[DFT-PBEsol] PtPdNi₂Si₄ (Pm, monoclinic): density of states within about 0.4 eV of the Fermi level = 0.277 states/eV per atom
[mBJ] ordered Sn₀.₂Si₀.₈C (Imm2, orthorhombic), (001) plane strained biaxially by -1%: mean electron effective mass = 0.33 electron masses
[DFT-PBEsol] WPtSi (Pnma, orthorhombic) (remark: without LO-TO splitting): highest zone-center phonon frequency = 442 cm⁻¹
[MACE-MPA-0 (machine-learned potential)] Fe7PtMnNi5 (P4mm) (remark: without LO-TO splitting): highest zone-center phonon frequency = 246 cm⁻¹
[DFT-PBE] RbLaMn₄As₄ (C2/m, monoclinic): shortest distance from La to its first shell of neighbours = 3.234 Å, longest distance from La to its first shell of neighbours = 4.051 Å
[DFT-PBEsol] NiAs-type ZrTe (P63/mmc) (remark: doubtful): mean Fermi velocity = 3.400 10⁵ m/s
[DFT-PBEsol] GeSi3 (P3m1), -1.6% uniaxial strain along [0001] (remark: without LO-TO splitting): highest zone-center phonon frequency = 493 cm⁻¹ [observed: Si0.75Ge0.25 (diamond-type random alloy, Fd-3m): highest zone-centre phonon 502 cm⁻¹ (film, 300 K, Raman scattering)]
[DFT-PBEsol] SiGa (I-4m2) (remark: doubtful): mean distance to the nearest neighbour = 2.569 Å, lattice constant a = 4.958 Å
[PET-OMAD-S (machine-learned potential)] cesium thallium trichloride (CsTlCl₃) (Fm3̄m, cubic), uniaxial strain ∥ [110]: -1%: volume = 33.5 Å³ per atom
[DFT-PBEsol] LiBiO3 (R-3c), -1% biaxial strain in the (0001) plane (remark: doubtful): hole mass (harmonic mean over directions) = 2.748 m_e
[DFT-PBE] ZnHgS2 (P-4m2), -0.75% uniaxial strain along [100] (remark: without LO-TO splitting): highest zone-center phonon frequency = 294 cm⁻¹
[DFT-PBEsol] Ba₂ScNbO₆ (P4/mmm, tetragonal): volume = 13.8 Å³ per atom
[DFT-PBEsol] InSc5Al2N8 (I-4m2): density = 3.926 g/cm³, mean distance to the nearest neighbour = 1.995 Å, lattice constant a = 6.724 Å, lattice constant c = 9.462 Å, mean distance from the Sc site to its 4 nearest neighbours = 2.087 Å
[PET-MAD-S 1.6 (machine-learned potential)] Au₃InGa₂C₃ (P6̄2m, hexagonal) (remark: without LO-TO splitting): highest zone-center phonon frequency = 650 cm⁻¹
[DFT-PBEsol] GaAlO₃ (Cm, monoclinic), (001) plane strained biaxially by +1%: longest distance from Ga to its first shell of neighbours = 2.096 Å, strain normal to the (001) plane = -0.569 %
[DFT-PBE] HfWN2 (P-6m2): lattice constant a = 2.966 Å, lattice constant c = 5.753 Å, density = 14.79 g/cm³, mean distance to the nearest neighbour = 2.195 Å, shortest distance from W to its first shell of neighbours = 2.152 Å, longest distance from W to its first shell of neighbours = 2.152 Å